* ZrMoPtSe6 (#146): rev-vdW-DF2 formation energy from the elements -0.6 eV per atom
* Cs3RbPt2Cl12 (#115), shear strain of +4.5% between the [001] and [100] directions: HSE06 hybrid DFT computed bandgap energy 3.4 eV
* RuCo3NiSi10 (#8), -2% uniaxial deformation along [010]: r2SCAN meta-GGA electronic density of states near the Fermi level (within about 0.4 eV) 0.322 states/eV per atom, strain energy 2.546 meV/atom, σ (uniaxial, tension positive) -3.179 GPa
* Al2BN3 (#156), at 4 gigapascals: DFT (PBEsol) computed minimum direct energy gap 4.568 eV
* NbWTa2S3Te3Se2 (#156), (0001)-plane biaxial strain: -3%: rVV10 mean atomic volume 22 Å³/atom
* ReSSe (P-6m2): DFT-LDA (remark: doubtful: it includes the strain energy of another functional's geometry) formation energy from the elements -0.3 eV per atom
* BAs (Fmm2): rev-vdW-DF2 density 3.782 g/cm^3, average nearest-neighbor distance 1.955 Å, lattice parameter a 3.393 Å, unit cell dimension c 5.859 Å, average of the 3 shortest interatomic distances from the As site 1.956 Å [lab value: BAs (zincblende, F-43m): density = 5.22 g/cm³ (300 K)]
* CsPbI3 (#221): MS2 formation energy from the elements -1.2 eV per atom [lab value: CsPbI3 (Pnma): formation enthalpy = -538.9 kJ/mol (solution calorimetry in DMSO)]
* bcc Mo: AM05 electronic density of states near the Fermi level (within about 0.2 eV) 0.615 states/eV per atom, Fermi-surface average of vF 7.942 10⁵ m/s
* Cd2Be3S4Te (#160): DFT (PBE) density 4.159 g/cm^3, average nearest-neighbor distance 2.255 Å, lattice parameter a 3.780 Å, unit cell dimension c 49.14 Å, average of the 4 shortest interatomic distances from the Be site 2.251 Å
* hcp Rh: PET-OMat-S (machine-learned potential) (remark: without LO-TO splitting) highest phonon wavenumber at q = 0 (without LO–TO splitting) 242 cm⁻¹
* IrNiGeSi (#26), -1.5% uniaxial deformation along [010], cell otherwise fixed: BLYP electronic density of states near the Fermi level (within about 0.2 eV) 0.340 states/eV per atom
* Fe3Zn4 (C2/m): MACE-MPA-0 (machine-learned potential) (remark: doubtful: it relaxed to a cell whose proportions differ from the given one's by over 8%) bulk modulus K 127 GPa
* AgAlTe2 (I-42d): rev-vdW-DF2 me* 0.10 m₀
* ZrTiTa2Si2 (Amm2), at 12 GPa: r2SCAN meta-GGA first-shell Si bond distance (max.) 2.895 Å, volume strain εV -6.727 %
* HfCrSb2 (#164): SevenNet-l3i5 (machine-learned potential) (remark: not the ground state) bulk modulus K 63 GPa